Calculated properties

monoclinic S2Se2SnV (Pm, no. 6); r2SCAN+D3(BJ); atomic volume 22.0 Å³ per atom
monoclinic C7Ge2HfSi4 (Cm, no. 8); PET-OMAD-S (machine-learned potential); atomic volume 11.5 Å³ per atom
orthorhombic In3NP2 (Cmc21, no. 36); DFT (PBEsol); atomic volume 21.6 Å³ per atom
tetragonal GaPt3 (I4/mcm, no. 140); DFT (PBEsol); atomic volume 14.7 Å³ per atom [observed: GaPt3 (P4/mbm): volume 14.76 Å³/atom (diffraction)]
hexagonal CoNi5 (P-6m2, no. 187); PET-OMat-S (machine-learned potential); atomic volume 10.8 Å³ per atom
monoclinic ordered CdGeP0.5As1.5 (C2, no. 5); HSE06 hybrid DFT; atomic volume 24.6 Å³ per atom
SrZnGa3 (Fmm2); r2SCAN meta-GGA; atomic volume 20.5 Å³ per atom
CaZn2Al2 (P4/nmm); DFT (PBEsol); atomic volume 18.9 Å³ per atom
BaPbZr2O6 (Imm2); SevenNet-l3i5 (machine-learned potential); atomic volume 15.4 Å³ per atom
orthorhombic CHf3SiTa (Aem2, no. 39); PET-MAD-S 1.6 (machine-learned potential); atomic volume 16.0 Å³ per atom
orthorhombic As4CaP2Sr5 (Amm2, no. 38); DFT (PBEsol); atomic volume 28.4 Å³ per atom
TaNbRh6Co6Al2 (Imm2); r2SCAN meta-GGA; atomic volume 12.8 Å³ per atom